WZ InP
functional: PBEsol
GH: 31.97 GPa
E_Hill: 82.67 GPa
elastic modulus C11: 112.9 GPa
elastic modulus C12: 48.99 GPa
elastic modulus C13: 36.43 GPa
observed: InP (F-43m): shear modulus = 34 GPa, Young's modulus = 86 GPa

TaVGe (space group P3m1, no. 156)
functional: PET-MAD-S 1.6 (machine-learned potential)
V/N: 16.1 Å³ per atom

CaGa (space group Cmcm, no. 63)
functional: BLYP
calculated energy gap: 0.00 eV

scheelite-type PbWO4 (space group I41/a)
functional: PET-OMAD-S (machine-learned potential)
GH: 23.05 GPa
E_Hill: 62.32 GPa
elastic modulus C11: 106.5 GPa
elastic modulus C12: 68.68 GPa
elastic modulus C13: 50.12 GPa
elastic modulus C33: 89.03 GPa

cubic Laves phase Au2Bi
functional: PBE
V/N: 21.9 Å³ per atom
observed: volume = 20.87 Å³/atom (diffraction)

rutile ZnF2 (space group P42/mnm, no. 136), (001) in-plane biaxial strain of +1%
functional: PBEsol+D3
V/N: 11.6 Å³ per atom
observed: unstrained ZnF2 (P42/mnm): volume = 11.56 Å³/atom (293 K, diffraction)

hexagonal LiI, +3% shear deformation between [11-20] and [0001]
functional: r²SCAN
remark: doubtful
mean nearest-neighbor separation: 2.759 Å
shortest I–neighbor distance in the first coordination shell: 2.759 Å
longest I bond length in the first coordination shell: 2.780 Å

rock salt TiC (space group Fm-3m, no. 225), under 3 GPa pressure
functional: PET-OMAD-S (machine-learned potential)
V/N: 9.8 Å³ per atom
observed: TiC (Fm-3m) at ambient pressure: volume = 10.13 Å³/atom (diffraction)

KZnAs (space group P-6m2, no. 187)
functional: PBEsol
lowest zone-centre optic mode frequency (negative when imaginary): 92.62 1/cm
average κL at room temperature: 3.238 W m-1 K-1
κL perpendicular to c at room temperature: 4.219 W m-1 K-1
phonon thermal conductivity along the c-axis at room temperature: 1.277 W m-1 K-1
isotropic average of the lattice thermal conductivity tensor at room temperature in the absence of isotopic disorder: 3.279 W m-1 K-1

MoTiN2 (space group R3m, no. 160), constrained to the HfTiN2 lattice
functional: PBEsol
D(E) averaged from about 0.2 eV below to about 0.2 eV above EF: 0.620 states/eV per atom
average band velocity magnitude at EF: 3.015 10⁵ m/s
orientationally averaged unscreened plasma frequency: 3.619 eV
unscreened plasma energy in the basal plane: 3.734 eV
Drude plasma energy ħω_p along the c axis: 3.378 eV
ρ × λ (directional average): 13.76 10⁻¹⁶ Ω m²

CuAu-ordered GaAlN2, (001) in-plane biaxial strain of +1.6%
functional: LDA
V/N: 10.8 Å³ per atom

zinc blende ZnS, -1% [110] uniaxial strain
functional: MACE-MPA-0 (machine-learned potential)
V/N: 20.1 Å³ per atom
observed: unstrained ZnS (F-43m): volume = 20.51 Å³/atom (diffraction)

LiBGeO4 (space group I-4)
functional: PBEsol
lowest zone-centre optic mode frequency (negative when imaginary): 230.9 1/cm
average κL at room temperature: 19.43 W m-1 K-1
κL perpendicular to c at room temperature: 19.65 W m-1 K-1
phonon thermal conductivity along the c-axis at room temperature: 18.99 W m-1 K-1
isotropic average of the lattice thermal conductivity tensor at room temperature in the absence of isotopic disorder: 20.19 W m-1 K-1

full-Heusler HfRh2In
functional: PBEsol
D(E) averaged from about 0.2 eV below to about 0.2 eV above EF: 0.838 states/eV per atom
average band velocity magnitude at EF: 3.405 10⁵ m/s
elastic modulus C11: 173.1 GPa
elastic modulus C12: 205.6 GPa
elastic modulus C44: 91.99 GPa

CsCl-type PdCa (space group Pm-3m, no. 221)
functional: PBE
ΔEf: -0.65 eV atom⁻¹

MgZnSe2 (space group P63mc)
functional: PBEsol
isotropically averaged refractive index n(λ → ∞): 2.447